Calculations on SnGa3Pd4Sr2 (P-4m2) with r2SCAN yield an unscreened free-carrier plasma energy ħω_p of 4.67 eV, a lowest of the three principal unscreened plasma energies of 3.41 eV, a lowest-energy plasmon of 11.71 eV, a LSPR quality factor −ε′/ε″ (λ = 633 nm) of 1.4, an absorptance averaged over the solar spectrum in the opaque limit of 28 % and a light transmittance τ_v of a 10 nm layer of 41 %.
Calculations on pentalithium aluminate (Pbca) with r2SCAN yield a b-axis hole effective mass of 9.1 m_e, an a-axis hole effective mass of 19 m_e and a hole mass parallel to the c-axis of 21 m_e.
In experiments on MgMn2O4 (tetragonal spinel, I41/amd), the bulk modulus is 156 GPa (high-pressure synchrotron powder XRD). With r2SCAN+U, we obtain for magnesium manganite (Cm) a G-modulus of 64.3 GPa, an elastic modulus (E) of 170 GPa, a Poisson's ratio of 0.33, a calculated density of 4.38 g/cm^3, a bulk modulus (K) of 163 GPa and a universal elastic anisotropy (A_U) of 0.84.
With r2SCAN, we obtain for PtNi5Fe4 (C2/m) a saturation magnetic polarisation J_s of 1.59 T and a spin polarisation P(E_F) of -54 %.
Calculations on BiCuO5As (P-1) with r2SCAN shifted to the HSE06 gap yield a n_∞ of 1.95, a high-frequency dielectric constant of 3.79, a n at 589 nm of 1.99, a long-wavelength birefringence of 0.081, a 589 nm birefringence of 0.090 and an Abbe no. of 32.
Calculations on ZnCuGe2O6 (C2/c) with r2SCAN+U yield a Zn NQCC (absolute value) of 30.9 MHz, a highest Zn NQR frequency of 9.22 MHz, an EFG V_zz (Ge) of -7.97 ×10²¹ V/m², a quadrupole asymmetry parameter for germanium of 0.39, a Ge NQCC (absolute value) of 37.8 MHz and a highest Ge NQR frequency of 6.22 MHz.
Calculations on Li2SmSbSe4 (P2/m) with r2SCAN yield an electron m* (∥ b) of 0.19 m_e, an electron effective mass in a direction tilted 7 degrees from the c axis of 0.44 m_e and a CB effective mass m_e* at 7° from the a* direction of 0.82 m_e.
Calculations on KHgPuSe3 (Cmcm) with r2SCAN+rVV10 yield a K 3p orbital occupancy per atom of 6.0, an occupied K 3p band center relative to the valence band maximum of -14.41 eV, a Hg 5d orbital occupancy per atom of 9.9, an occupied Hg 5d band center relative to the valence band maximum of -7.69 eV, a Pu 6d orbital occupancy per atom of 2.1 and a Pu 5f orbital occupancy per atom of 5.4.
With r2SCAN, we obtain for Au6SrGe4 (I-42m) an EFG V_zz (Sr) of 6.98 ×10²¹ V/m², a quadrupole asymmetry parameter for strontium of 0.00, a Sr NQCC (absolute value) of 51.4 MHz, a highest Sr NQR frequency of 8.57 MHz, an EFG V_zz (Ge) of 5.36 ×10²¹ V/m² and a quadrupole asymmetry parameter for germanium of 0.93.
With r2SCAN, we obtain for TiCoIrPt (Pmmm) an elastic constant C44 of 200 GPa, an elastic constant C55 of 161 GPa and an elastic constant C66 of 153 GPa.
With r2SCAN+rVV10, we obtain for CdC10N2H8I2 (Cmmm) a conduction-band effective mass of 4.70 m_e.
Calculations on Al3Ce2Ge4 (Cmce) with r2SCAN yield a Ce 5d orbital occupancy per atom of 2.2, a Ce 5d-band center vs. E_F (occupied states) of -3.29 eV, a Ce 4f orbital occupancy per atom of 1.2, a Ce 4f-band center vs. E_F (occupied states) of -0.50 eV, an Al 3p orbital occupancy per atom of 1.8 and an Al 3p-band center vs. E_F (occupied states) of -4.86 eV.
With r2SCAN, we obtain for MgBa3Si2O8 (P-3) a Ba 5p orbital occupancy per atom of 5.9, an occupied Ba 5p band center relative to the valence band maximum of -10.38 eV, a Si 3p orbital occupancy per atom of 0.9, an occupied Si 3p band center relative to the valence band maximum of -3.47 eV, an O 2p orbital occupancy per atom of 5.3 and an occupied O 2p band center relative to the valence band maximum of -1.98 eV.
With r2SCAN + spin-orbit coupling, we obtain for Be2K2Si3O9 (P2_1/c) a r2SCAN E_g w/ SOC of 5.54 eV.
Calculations on IrNiBaGe2 (I-4m2) with r2SCAN yield an EFG V_zz (Ba) of -9.97 ×10²¹ V/m², a quadrupole asymmetry parameter for barium of 0.00, a Ba NQCC (absolute value) of 56.9 MHz, a highest Ba NQR frequency of 28.4 MHz, an EFG V_zz (Ni) of -0.74 ×10²¹ V/m² and a quadrupole asymmetry parameter for nickel of 0.00.
Calculations on europium dicarbide (I4/mmm) with r2SCAN yield a 5d-projected local density of states at the Fermi level per eV per europium atom of 0.088, a 4f-projected local density of states at the Fermi level per eV per europium atom of 2.24 and a 2p-projected local density of states at the Fermi level per eV per carbon atom of 0.053.
Calculations on Ni3Sn-type CdMg3 with r2SCAN yield an unscreened free-carrier plasma energy ħω_p of 6.10 eV, a lowest of the three principal unscreened plasma energies of 5.90 eV, a lowest-energy plasmon of 10.42 eV, a LSPR quality factor −ε′/ε″ (λ = 633 nm) of 1.6, an absorptance averaged over the solar spectrum in the opaque limit of 15 % and a light transmittance τ_v of a 10 nm layer of 17 %.
Calculations on Au2PdMn2 (C2/m) with r2SCAN yield a magnetic moment per atom of 0.00 Bohr magnetons per atom.
Calculations on GaPd6Ni (Cmmm) with r2SCAN yield a B_0 of 169 GPa.
With r2SCAN+U, we obtain for Ni2Ca3O6 (I4/mmm) a closest Ni–O contact distance of 1.88 angstrom and a closest Ca–O contact distance of 2.25 angstrom.
Calculations on Al2PtIrMg4 (P-6m2) with r2SCAN yield a B_0 of 99 GPa.
Calculations on InZnKBr4 (P2_1/m) with r2SCAN+rVV10 yield a conduction-band effective mass of 0.75 m_e.
With r2SCAN + spin-orbit coupling, we obtain for Zn7Mn3 (C2/m) a spin magnetization μ₀M of 0.88 T.
With r2SCAN, we obtain for Cu5Pd4Fe (P4/mmm) a volume-normalized absorption cross section of a small nanosphere in water (400–700 nm) of 17 μm²/μm³ and a volume-normalized absorption cross section of a small nanosphere in water (700–1350 nm) of 4.4 μm²/μm³.